{"compound": "GeBi4Te7", "space_group": "P-3m1", "system": "-2.4% uniaxial strain along [11-20], other dimensions held", "method": "rVV10", "calculated minimum direct energy gap [eV]": 0.356, "measured": "unstrained GeBi4Te7 (P-3m1): band gap = 0.21 eV (electrical resistivity)"}
{"compound": "ZrSiC2", "space_group": "R3m", "method": "PBEsol0", "calculated minimum direct energy gap [eV]": 2.168}
{"compound": "cubic boron monoarsenide", "space_group": "F-43m", "system": "+2.25% shear strain between [110] and [001]", "method": "PBEsol", "calculated minimum direct energy gap [eV]": 2.972, "measured": "unstrained BAs (zinc blende, F-43m): smallest direct gap = 4.12 eV (300 K, spectroscopic ellipsometry)"}
{"compound": "strontium pyroniobate", "space_group": "C2/m", "method": "CAM-B3LYP", "calculated minimum direct energy gap [eV]": 9.048, "measured": "Sr2Nb2O7 (layered perovskite, Cmc21): band gap = 3.9 eV"}
{"compound": "AlGaSc2N4", "space_group": "I-4", "method": "SCAN", "calculated minimum direct energy gap [eV]": 3.289}
{"compound": "InGa3Al4Sb8", "space_group": "R3m", "method": "MVS", "calculated minimum direct energy gap [eV]": 1.351}
{"compound": "GaBiAg2Se4", "space_group": "I-4", "method": "HSE06", "calculated minimum direct energy gap [eV]": 2.227}
{"compound": "AgGaSe2", "space_group": "P-4m2", "system": "+1.6% uniaxial strain along [110]", "method": "HSE06", "calculated minimum direct energy gap [eV]": 0.899, "measured": "unstrained AgGaSe2 (chalcopyrite, I-42d): band gap = 1.8 eV (298 K, direct)"}
{"compound": "SiO2", "space_group": "C2", "system": "-0.75% uniaxial strain along [100]", "method": "HSE06", "calculated minimum direct energy gap [eV]": 7.546, "measured": "unstrained SiO2 (P42/mnm): optical gap = 8.75 eV (single crystal, 290 K, optical absorption threshold)"}
{"compound": "Mg4SSe3", "space_group": "Pm-3m", "system": "+0.8% uniaxial strain along [110]", "method": "HSE06", "calculated minimum direct energy gap [eV]": 2.735}
{"compound": "chalcopyrite silver aluminium diselenide", "method": "evGW@r2SCAN", "calculated minimum direct energy gap [eV]": 2.751, "measured": "band gap = 2.55 eV"}
{"compound": "sodium phosphanide", "space_group": "Imm2", "method": "LDA", "calculated minimum direct energy gap [eV]": 1.819}
{"compound": "Ga4PAsSb2", "space_group": "I-4", "method": "M06-SX", "calculated minimum direct energy gap [eV]": 1.439}
{"compound": "Zn5BeSe6", "space_group": "P3m1", "method": "PBE0", "calculated minimum direct energy gap [eV]": 3.386}
{"compound": "Hg2CdSeTe2", "space_group": "P3m1", "method": "PBE0", "calculated minimum direct energy gap [eV]": 0.664}
{"compound": "Sc2CaSrN2O2", "space_group": "Pm", "method": "N12", "calculated minimum direct energy gap [eV]": 2.158}